Computed values

## trigonal NiZnAsBr in P3m1
r²SCAN+rVV10 results
volume: 18.5 Å³/atom

## ZrFe4Al8 in I4/mmm
r2SCAN results
magnetic moment: 0.50 μB/atom

## orthorhombic CaMgRh2O5 in Pmc2_1
r2SCAN results
volume: 10.7 Å³/atom

## cubic BaY2O4 in Fd-3m
r2SCAN results
formation energy: -3.56 eV/atom

## tetragonal SrNi2C2 in P4/mbm
r2SCAN results
formation energy: 0.04 eV/atom

## monoclinic Ni3Sn4 in C2/m
r2SCAN results
formation energy: -0.17 eV/atom
experimental value: formation enthalpy -168 kJ/mol, or -0.249 eV/atom (298 K)

## Sc2B in P42/mnm
r2SCAN results
volume: 19.6 Å³/atom

## orthorhombic Hg5GaP2O in Pna2_1
r²SCAN+rVV10 results
magnetic moment: 0.00 μB/atom

## triclinic Pd2InF7 in P-1
r2SCAN results
magnetic moment: 0.00 μB/atom

## NiInGaO4 in C2/c
r²SCAN+U results
density: 6.38 g/cm³

## monoclinic Ag2CdSiTe2Se2 in C2
r²SCAN+rVV10 results
density: 5.73 g/cm³
energy above competing phases: 60 meV/atom
cohesive energy: 3.15 eV/atom

## rhombohedral ScNb(BO3)2 in R-3
r2SCAN results
shear modulus: 69 GPa
Young's modulus: 184 GPa

## cubic RbCo3Ru4O12 in Im-3, (411)-oriented surface
r2SCAN results
surface energy: 1.36 J/m2

## rhombohedral IrSF in R-3m
r²SCAN+rVV10 results
magnetic moment: 0.00 μB/atom

## orthorhombic MgZn3Se4 in Pmn2_1
HSE06 results
calculated band gap: 2.73 eV

## cubic AgGaS2 in Fd-3m
r2SCAN results
volume: 17.6 Å³/atom
experimental value: AgGaS2 (I-42d): volume 21.15 Å³/atom (diffraction)